{"compound": "TaSiC₂ (112̄0) surface", "space_group": "R3m, No. 160", "system": "8.0 Å film", "method": "r2SCAN", "remark": "doubtful: it includes the strain energy of another functional's geometry", "surface energy per unit area [J/m²]": 2.0}
{"compound": "CdPtHf₄ (100) surface", "space_group": "C2/m, No. 12", "system": "11.3 Å film", "method": "r2SCAN", "WF [eV]": 4.3}
{"compound": "Nb₃Ta₂ZrN₆", "space_group": "Amm2, No. 38", "method": "PBE", "unit-cell parameter a [Å]": 5.568, "length of lattice vector b [Å]": 3.010, "lattice parameter c [Å]": 15.65}
{"compound": "3C-SiC", "system": "neutral F at an interstitial site (Fᵢ), 54-atom cell", "method": "PBE", "remark": "doubtful: the moment doesn't fit the electron count, so bands are partly filled on this k-mesh", "computed largest gap near EF [eV]": 1.474, "computed gap between the highest occupied and lowest unoccupied levels [eV]": 0.000, "measured": "undoped SiC (3C, F-43m): band gap = 2.2 eV (298 K)"}
{"compound": "PdSeS", "space_group": "P2₁2₁2₁, No. 19", "system": "neutral Se-on-S antisite (SeS), 24-atom cell, from the pure elements", "method": "PBE", "remark": "doubtful: it includes the strain energy of another functional's geometry", "defect formation energy [eV]": 0.2}
{"compound": "Ba2LaNbO6", "space_group": "C2/m", "system": "(010) surface, 12.3 Å film", "method": "PBE", "ionisation energy [eV]": 4.9}
{"compound": "TiSi (010) surface", "space_group": "Cmmm, No. 65", "system": "6.3 Å film", "method": "PBE", "WF [eV]": 3.6}
{"compound": "TaW3CN3", "space_group": "P3m1", "method": "PBE", "calculated density [g cm⁻³]": 15.50, "average nearest-neighbor distance ⟨dNN⟩ [Å]": 2.182, "unit-cell parameter a [Å]": 2.889, "lattice parameter c [Å]": 11.66, "average distance between W and its 6 nearest neighbours [Å]": 2.192}
{"compound": "Pd2TeS3", "space_group": "P21", "system": "(001) surface, 6.2 Å film", "method": "r2SCAN", "remark": "doubtful: it includes the strain energy of another functional's geometry", "surface energy per unit area [J/m²]": 0.0}
{"compound": "AgCl (101̄0) surface", "space_group": "P6₃mc, No. 186", "system": "14.6 Å film", "method": "HSE06@PBE", "computed smallest direct gap [eV]": 2.765, "measured": "bulk AgCl (Fm-3m): smallest direct gap = 5.1 eV (roughly, at an unstated temperature, from the absorption edge)"}
{"compound": "Cu₂Y (100) surface", "space_group": "Imma, No. 74", "system": "8.5 Å film", "method": "MACE-MPA-0 (machine-learned potential)", "surface energy per unit area [J/m²]": 1.2}
{"compound": "cotunnite SrF₂ (001) surface", "system": "11.1 Å film", "method": "LDA", "ionisation energy [eV]": 7.1, "measured": "SrF2 (Fm-3m): ionisation energy = 10.96 eV (printed as work function, Fermi energy plus half the gap)"}
{"compound": "NaAgCo2O4", "space_group": "C2/m", "method": "PET-MAD-S 1.6 (machine-learned potential)", "remark": "without LO-TO splitting", "highest optical phonon frequency at Γ [cm-1]": 579}
{"compound": "rock-salt YAs (001) surface", "space_group": "Fm3̄m, No. 225", "system": "8.7 Å film", "method": "PET-OMAD-S (machine-learned potential)", "surface energy per unit area [J/m²]": 0.8}
{"compound": "galena (PbS)", "method": "PBE", "polycrystalline longitudinal sound velocity [km/s]": 3.549, "S-wave velocity of the polycrystalline material [km/s]": 2.015, "Debye characteristic temperature from elastic data [K]": 221.8, "measured": "longitudinal speed of sound = 3460 m/s, or 3.46 km/s (NaCl type), transverse speed of sound = 1900 m/s (300 K, ultrasonic pulse-echo), Debye temperature = 227 K (cubic, single crystal)"}
{"compound": "CuAu-type In₀.₅Ga₀.₅As", "method": "PBEsol+D3(BJ)", "computed gap between the highest occupied and lowest unoccupied levels [eV]": 0.000}